First-principles data

ZnMnSe2 [I-42d, tetragonal], temperature: 300, mass of: Zn, mass: 184.0 by Boltzmann equation in the hybrid HSE06, with Zn's mass set to 184 (remark: without scattering by spins) -> direction-averaged lattice thermal conductivity κ_lat at room temperature from the HSE06 phonon BTE with one element's atomic mass altered 7.65 W/m-K, maximum directional κ_lat at room temperature from the phonon BTE with HSE06 force constants and an artificial mass for one element 7.80 W/m-K, lattice thermal conductivity along the least conductive direction at room temperature (BTE, HSE06, atomic mass of one element changed) 7.58 W/m-K, HSE06 BTE anisotropy factor of κ_lat (max/min over directions) at room temperature with the mass of one atomic species changed 1.03, average isotopically pure lattice thermal conductivity at room temperature (BTE, HSE06, atomic mass of one element changed) 7.82 W/m-K, lattice thermal conductivity along the a axis at room temperature from the Boltzmann transport equation using HSE06, with the mass of one element altered 7.58 W/m-K
alpha-diantimony tritelluride by Boltzmann equation in r²SCAN+D4 -> Wigner coherence term as a fraction of the total lattice thermal conductivity at room temperature (r2SCAN, Boltzmann transport) 11.00 %, BTE-calculated mean phonon thermal conductivity κph at room temperature using the r²SCAN functional 1.49 W/m-K, average relative linewidth ⟨Γ/ω⟩ at room temperature from the r2SCAN phonon Boltzmann equation 3.60 %, lowest directional κL at room temperature (r2SCAN, phonon BTE) 0.61 W/m-K, ratio of κL in the most conductive direction to that in the least conductive at room temperature (Boltzmann transport, r²SCAN) 3.18 [measured: thermal conductivity = 4.2 W/(m K) (p-type, total)]
Be2ThB2O7 [Pmn2_1, orthorhombic] by r²SCAN+rVV10 -> calculated density 6.38 g/cm^3, formation energy ΔEcp relative to the most competing phases 33 meV atom⁻¹, E_coh 7.04 eV per atom
CsGe7P15(11-20) surface [R3m, rhombohedral] by r²SCAN+rVV10 -> surface energy γ 0.94 J/m^2
ordered Hf0.5Ti0.5B [Pmc2_1, orthorhombic] by r2SCAN -> heat of formation -0.82 eV per atom
Tl2GeS4 [P2_1/c, monoclinic] by r²SCAN+rVV10 -> volume 26.5 Å³ per atom
Zr4Mo3Tc5 [P-6m2] by r2SCAN -> volume 17.5 Å³ per atom
Na2PtTe2 [Immm, orthorhombic] by HSE06+D3 -> computed bandgap energy 1.36 eV
RhTe2 [Pnnm] by vdW-DF-cx -> volume 23.7 Å³ per atom [measured: RhTe2 (Pa-3): volume = 22.27 Å³/atom (diffraction)]
ordered Ta1.5Nb1.5VIr4Ge4 [Pm, monoclinic] by r2SCAN -> volume 15.4 Å³ per atom
K2Na2HgSb2 [P42/mbc] by r2SCAN -> heat of formation -0.36 eV per atom
PrB2C2 [P4/mbm, tetragonal] by r2SCAN -> heat of formation -0.49 eV per atom
Ba2OS [R-3m, rhombohedral] by r²SCAN+rVV10 with the gap of HSE06, with independent particles -> film extinction coefficient at 193 nm 0.77, n_film(193 nm) 2.44
ScHfPd6 [Fm-3m] by r2SCAN -> net spin moment 0.00 μB/atom
RbBiO3 [R-3, rhombohedral] by r2SCAN -> net spin moment 0.00 μB/atom
MgAuZn2 [F-43m, cubic] by r2SCAN -> volume 15.9 Å³ per atom